Computed values

We ran MACE-MPA-0 (machine-learned potential) on ZnHgC2O6 (R-3) (remark: without LO-TO splitting) and found that its highest optical phonon frequency at Γ is 1333 cm-1.
We ran optB88-vdW on WSTe (R3m) (+0.5% biaxial strain parallel to (0001)) (remark: without LO-TO splitting) and found that its highest optical phonon frequency at Γ is 379 cm-1.
We ran r2SCAN on cubic silver(I) oxide (Pn-3m) (+1.6% biaxial strain parallel to (001)) (remark: without LO-TO splitting) and found that its highest optical phonon frequency at Γ is 555 cm-1. Experimentally, unstrained Ag2O (Pn-3m) has a highest zone-centre phonon of 540 cm⁻¹ (powder, 300 K, far-infrared absorption).
We ran PET-MAD-S 1.6 (machine-learned potential) on AgCNS (P6_3mc) (remark: without LO-TO splitting) and found that its highest optical phonon frequency at Γ is 2070 cm-1. Experimentally, AgCNS (C2/c) has a highest zone-centre phonon of 2150 cm⁻¹ (powder, Raman).